Sc4CoPd3 (P4/mmm) by DFT-r2SCAN → largest atom-resolved magnetic moment 1.47 μ_B, spontaneous magnetization 0.00 T, absolute spin polarisation at the Fermi level 0.00 %, E(lowest non-FM order) − E(FM) -30 meV per magnetic atom
Y4ZnTe3 (#63) by r2SCAN+rVV10 → largest atom-resolved magnetic moment 0.13 μ_B, spontaneous magnetization 0.03 T, absolute spin polarisation at the Fermi level 18 %, E(lowest non-FM order) − E(FM) 9 meV per magnetic atom
Pu6In2C (#225) by DFT-r2SCAN → largest atom-resolved magnetic moment 4.59 μ_B, spontaneous magnetization 1.77 T, absolute spin polarisation at the Fermi level 69 %, E(lowest non-FM order) − E(FM) 130 meV per magnetic atom
Hf3Ga2 (#127) by DFT-r2SCAN (remark: the magnetic order is undecided) → largest atom-resolved magnetic moment 0.26 μ_B, spontaneous magnetization 0.00 T, absolute spin polarisation at the Fermi level 0.00 %, E(lowest non-FM order) − E(FM) -1 meV per magnetic atom
Sr5Ge2Bi (#140) by DFT-r2SCAN (remark: the magnetic order is undecided) → largest atom-resolved magnetic moment 0.05 μ_B, spontaneous magnetization 0.04 T, absolute spin polarisation at the Fermi level 41 %
Hf2TiCo2Si3 (#63) by DFT-r2SCAN (remark: the magnetic order is undecided) → largest atom-resolved magnetic moment 0.71 μ_B, spontaneous magnetization 0.00 T, absolute spin polarisation at the Fermi level 0.00 %, E(lowest non-FM order) − E(FM) -1 meV per magnetic atom
Sr6Y3Cu8FeO22 (#10) by r2SCAN+U (remark: the magnetic order is undecided) → largest atom-resolved magnetic moment 3.39 μ_B, spontaneous magnetization 0.12 T, absolute spin polarisation at the Fermi level 100 %, E(lowest non-FM order) − E(FM) 0.0 meV per magnetic atom
eta-manganese(II) nitride by DFT-r2SCAN → largest atom-resolved magnetic moment 3.39 μ_B, spontaneous magnetization 0.00 T, absolute spin polarisation at the Fermi level 0.00 %, E(lowest non-FM order) − E(FM) -263 meV per magnetic atom [experiment: ordered moment 3.4 μB (for Mn, 11 K, neutron powder diffraction)]
Sr2CaSbO6 (P21/c) by DFT-r2SCAN → largest atom-resolved magnetic moment 0.20 μ_B, spontaneous magnetization 0.08 T, absolute spin polarisation at the Fermi level 100 %, E(lowest non-FM order) − E(FM) 19 meV per magnetic atom
BiMnAlO5 (Pbam) by r2SCAN+U → largest atom-resolved magnetic moment 2.58 μ_B, spontaneous magnetization 0.00 T, E(lowest non-FM order) − E(FM) -16 meV per magnetic atom
MnGa4 (#229) by DFT-r2SCAN → largest atom-resolved magnetic moment 1.93 μ_B, spontaneous magnetization 0.00 T, absolute spin polarisation at the Fermi level 0.00 %, E(lowest non-FM order) − E(FM) -148 meV per magnetic atom [experiment: ordered moment 0.8 μB (for Mn, at 1.5 K, by neutron powder diffraction, on a polycrystal)]
MgNi4Pt (#216) by DFT-r2SCAN → largest atom-resolved magnetic moment 0.60 μ_B, spontaneous magnetization 0.37 T, absolute spin polarisation at the Fermi level 65 %, E(lowest non-FM order) − E(FM) 12 meV per magnetic atom